Simulation summary

* Fe2(C2H10N2)(SO4)2F2·2H2O in P-1: r2SCAN+rVV10 elongation of the equilibrium shape 1.28, flatness of the equilibrium shape 1.16, share of the equilibrium shape on its main form of face 30 %, mean surface energy of the equilibrium shape 0.46 J/m², formation energy of a 5 nm particle -1.033 eV per atom, sphericity of the equilibrium shape 0.87
* ordered ZnSe0.75S0.25 in P-43m: DFT-HSE06 theoretical least direct gap 2.51 eV, theoretical band gap with spin-orbit coupling 2.39 eV, density 4.93 g/cm³, energy above competing phases 8 meV/atom
* ZnO in F-43m: DFT-r2SCAN volume 11.8 Å³ per atom [experimental value: ZnO (P63mc): volume 11.90 Å³/atom (298 K, diffraction)]
* intermetallic YRhAg in Cmcm: DFT-r2SCAN density 8.46 g/cm³, energy above competing phases 48 meV/atom, cohesive energy 4.67 eV/atom, states at Fermi level 0.41 per eV per atom
* SnSb12O20 in I23: DFT-r2SCAN density 6.28 g/cm³, energy above competing phases 109 meV/atom, cohesive energy 4.09 eV/atom
* Cu2ZnSiTe2Se2 in C2, Bi at the Si position (Bi_Si): r2SCAN, against HSE06's band edges defect's acceptor level, above the valence-band top 0.79 eV, defect's deepest level, from the nearer band edge 0.56 eV, peak of the defect's emission 0.71 eV, defect's classical barrier to capture 1.59 eV
* barium titanium selenide (Ba2TiSe4) in P2_1/m: G0W0 with the Bethe-Salpeter equation (from r2SCAN) theoretical optical gap by G0W0 and the Bethe-Salpeter equation 2.70 eV, energy of the lowest direct exciton by G0W0 and the Bethe-Salpeter equation 2.70 eV, theoretical binding energy of the exciton that the optical gap counts 0.48 eV
* silver zinc scandium fluoride (Ag2ZnScF7) in Imm2, (100) slab: DFT-r2SCAN surface energy 0.68 J/m²